Computed values

At the r2SCAN meta-GGA level, Pt3GeSi (Cmcm) (-3% biaxial strain parallel to (001)) (remark: doubtful) shows a density of states within about 0.2 eV of the Fermi energy of 0.295 states/eV per atom and an energy difference ΔE with respect to the unstrained lattice of 17.52 meV atom⁻¹.
At the SevenNet-l3i5 (machine-learned potential) level, a two-dimensional (2D) nanosheet of GaTe shows an average in-plane Young's modulus Y2D of 39.67 N/m.
According to DFT (PBE), Cs2Au2I3Cl3 (Fmm2) (-3.6% [001] uniaxial strain) (remark: doubtful) has an energy difference ΔE with respect to the unstrained lattice of 2.661 meV atom⁻¹.
At the DFT-LDA level, PbAl2TiO6 (R32) (at p = 6 GPa) (remark: doubtful) shows an electron band mass of 3.74 m_0.
According to PET-OMat-S (machine-learned potential), A-type Lu2O3 (P-3m1) has a Voigt–Reuss–Hill shear modulus of 46.06 GPa, an E_Hill of 125.9 GPa, a stiffness matrix element C11 of 273.4 GPa, a stiffness matrix element C12 of 155.9 GPa, a stiffness matrix element C13 of 103.7 GPa and a stiffness matrix element C33 of 191.3 GPa. Experiment gives Lu2O3 (Ia-3) a Young's modulus of 204 GPa (powder, sonic resonance). Experiment gives Lu2O3 (Mn2O3 type, Ia-3) a shear modulus of 69.31 GPa (polycrystal, 293 K, 96% dense, resonance).
At the GW (G0W0 from PBE) level, NaLi2H3 (P-3m1) (ε = +2% along [11-20], all other strain components zero) shows a calculated band gap of 5.75 eV.
At the r²SCAN+rVV10 level, a two-dimensional (2D) nanosheet of Hf2N2IBr (remark: doubtful) shows an ionisation energy of 5.57 eV.
According to DFT (PBEsol), ZnPbZr2S6 (Pmm2) has a D_calc of 4.114 g/cm3, a mean nearest-neighbour distance of 2.400 Å, a lattice parameter along the a axis of 4.134 Å, a cell parameter along the b axis of 9.767 Å, a lattice parameter c of 6.471 Å and a ⟨dNN⟩ (Zn site, 4-fold coordination) of 2.342 Å.